Computed values

According to r2SCAN+rVV10, BaCuGa (P-1) has a volume of 29.3 Å³ per atom. At the r2SCAN level, CaLaBiFeO6 (Pc) shows a volume of 13.4 Å³ per atom. In experiments on Zn3O(SO4)2 (P21/m), the volume is 12.29 Å³/atom (diffraction). According to r2SCAN, Zn3O(SO4)2 (Cmcm) has a volume of 12.4 Å³ per atom. At the r2SCAN level, ScZr5N4 (C2/m, #12) shows a volume of 14.5 Å³ per atom. According to r2SCAN+rVV10, Ba2SrGa (Cmcm, #63) has a volume of 46.0 Å³ per atom. According to r2SCAN+rVV10, Cs2Sc2Sb2S (I4/mmm, #139) has a volume of 33.4 Å³ per atom. According to r2SCAN+rVV10, Nb2CSe2 (R-3m, #166) has a volume of 17.5 Å³ per atom. At the r2SCAN level, Cu2NiF5 (Cmcm, #63) shows a volume of 12.8 Å³ per atom. According to r2SCAN, a random substitutional alloy of MnPt1−xIrx (x = 0.25) (P4/mmm, #123) has a volume of 14.4 Å³ per atom. At the r2SCAN+rVV10 level, YBrF2 (R-3m, #166) shows a volume of 17.4 Å³ per atom. According to r2SCAN, LaPrMgPb (F-43m, #216) has a volume of 30.8 Å³ per atom. According to r2SCAN+U, a random substitutional alloy of V0.75Ti2.25O5 (P-1, #2) has a volume of 10.8 Å³ per atom. According to r2SCAN, a random substitutional alloy of GdxY1−xNbO4 (x = 0.375) (C2/c, #15) has a volume of 12.5 Å³ per atom. According to r2SCAN, a random alloy of SrZnAs0.233Sb0.767F (P4/nmm) has a volume of 21.2 Å³ per atom. At the r2SCAN level, a random substitutional alloy of FexAl1−xPt3 (x = 0.75) (Pm-3m, #221) shows a volume of 14.7 Å³ per atom. According to r2SCAN+rVV10, a random alloy of Hf0.37Zr0.63Se2 (P-3m1) has a volume of 25.5 Å³ per atom. According to r2SCAN+rVV10, ordered GeTe0.25Se0.75 (R3m, #160) has a volume of 24.4 Å³ per atom. At the r2SCAN level, FeAl6 (Cmcm, #63) shows a volume of 14.7 Å³ per atom. In the lab, Te (P3121) shows a volume of 33.99 Å³/atom (diffraction). At the r2SCAN+rVV10 level, Te (R-3m) shows a volume of 34.2 Å³ per atom. According to r2SCAN, a random substitutional alloy of MnxCo1−xB (x = 0.5) (Pnma, #62) has a volume of 8.0 Å³ per atom. At the r2SCAN level, Mn3InC (Pm-3m, #221) shows a volume of 13.6 Å³ per atom. According to r2SCAN, MgBe2S3 (Cc, #9) has a volume of 16.9 Å³ per atom. According to r2SCAN, Cr2GaC (P63/mmc) has a volume of 11.9 Å³ per atom. At the r2SCAN+U level, a random substitutional alloy of GdTixAl1−xO3 (x = 0.25) (Pnma, #62) shows a volume of 10.8 Å³ per atom. According to r2SCAN, a random substitutional alloy of ScxBi1−xVO4 (x = 0.5) (I4_1/amd, #141) has a volume of 13.0 Å³ per atom. According to r2SCAN+rVV10, delta-Sb2Te has a volume of 31.8 Å³ per atom. At the r2SCAN level, TiNb2C3 (C2/m) shows a volume of 10.9 Å³ per atom. According to r2SCAN, ordered ZnSe0.8S0.2 (R3m, #160) has a volume of 22.1 Å³ per atom. At the r2SCAN+U level, a random alloy of Ni0.75Mn0.25TiO3 (R-3) shows a volume of 10.3 Å³ per atom. According to r2SCAN+rVV10, a random alloy of CdGe0.625Si0.375As2 (I-42d) has a volume of 24.4 Å³ per atom. At the r2SCAN+rVV10 level, Zr5Se8 (Cm, #8) shows a volume of 23.6 Å³ per atom. Measurements on MnPtSb (F-43m) find a volume of 19.86 Å³/atom (diffraction). According to r2SCAN, MnPtSb (F-43m, #216) has a volume of 20.0 Å³ per atom.